First-principles data

Q: What does optPBE-vdW give for Al4PAs3 in Pm?
A: The ΔE$_f$ is -0.59 eV atom⁻¹.

Task: estimate the SOGGA result for ScMgPd$_6$ in #123.
Answer: ΔE$_f$ -0.63 eV atom⁻¹

Q: What does GGA-PBEsol give for Ti$_2$MoAu in #225?
A: The ΔE$_f$ is -0.31 eV atom⁻¹.

Task: estimate the GGA-PBEsol result for Ga2InB2P5 in Cm.
Answer: ΔE$_f$ -0.17 eV atom⁻¹

Task: estimate the r2SCAN-L result for Y$_3$ZrN$_4$ in #65.
Answer: ΔE$_f$ -1.93 eV atom⁻¹

Task: estimate the PET-MAD-S 1.6 (machine-learned potential) result for YSc5N6 in P-3m1.
Answer: ΔE$_f$ -2.16 eV atom⁻¹

Task: estimate the TM result for CaS2 in Cmcm.
Answer: ΔE$_f$ -1.39 eV atom⁻¹

Q: What does PBEsol+D3(BJ) give for AlPO$_4$ in #4 (remark: doubtful: it includes the strain energy of another functional's geometry)?
A: The ΔE$_f$ is -2.70 eV atom⁻¹.
Measurements on AlPO4 (P3221) find a formation enthalpy of -1734 kJ/mol (298.15 K, HF solution calorimetry of Juza et al.).